First-principles data

Within r2SCAN+U, NASICON-type lithium iron(III) phosphate is found to have a cell volume per atom of 11.3 Å3/atom. In the lab, Li3Fe2(PO4)3 (R-3) shows a volume of 11.19 Å³/atom (diffraction).
Within GGA-PBE, Y3Ge4 in No. 63 (without spin polarization) is found to have a cell volume per atom of 22.4 Å3/atom.
indium metaphosphate (InP3O9) in No. 9 was studied in r²SCAN, where its cell volume per atom equals 13.3 Å3/atom. In the lab, it shows a volume of 13.12 Å³/atom (diffraction).
Within r2SCAN+rVV10, LaZrF7 in P21/m is found to have a cell volume per atom of 12.9 Å3/atom.
Within GGA-PBE, CsCuCl5 in No. 15 is found to have a cell volume per atom of 33.5 Å3/atom.
As2Se2S in No. 12 was studied in rev-vdW-DF2, where its cell volume per atom equals 23.2 Å3/atom.
Within r²SCAN, Ni2Be9Si in No. 160 (without spin polarization) is found to have a cell volume per atom of 8.3 Å3/atom.
RbSnSb in Imm2 was studied in HSEsol, where its cell volume per atom equals 35.4 Å3/atom.
Within r²SCAN, rubidium aluminate (RbAlO2) in No. 227 is found to have a cell volume per atom of 16.1 Å3/atom. Measurements on it find a volume of 15.47 Å³/atom (diffraction).
CsTa3S6 in P-62m was studied in r2SCAN+rVV10, where its cell volume per atom equals 25.5 Å3/atom.
Within DFT-LDA, Cs3Al2F9 in No. 160 is found to have a cell volume per atom of 16.5 Å3/atom. In experiments on Cs3Al2F9 (P63/mmc), the volume is 17.80 Å³/atom (295 K, diffraction).
Within r2SCAN+rVV10, Bi2ThO4Se in No. 123 is found to have a cell volume per atom of 17.1 Å3/atom.
RaMnO2 in No. 92 was studied in r2SCAN+U, where its cell volume per atom equals 18.0 Å3/atom.
Within GGA-PBEsol, Sr2AuH6 in No. 139 is found to have a cell volume per atom of 11.7 Å3/atom.
clinocervantite (diantimony tetroxide) was studied in r2SCAN+rVV10, where its cell volume per atom equals 12.7 Å3/atom. Experiment gives it a volume of 12.66 Å³/atom (diffraction).
Within r2SCAN+rVV10, Cs2TiSb2S6 in No. 147 is found to have a cell volume per atom of 28.7 Å3/atom.